formula; space group; functional; remark; magnetic moment per atom [Bohr magnetons per atom]; observed
full-Heusler Co2FeGe; -; WC; -; 1.35; net moment = 1.44 μB/atom
B2 CoHf; Pm-3m; DFT (r2SCAN); not the ground state; 0.48; -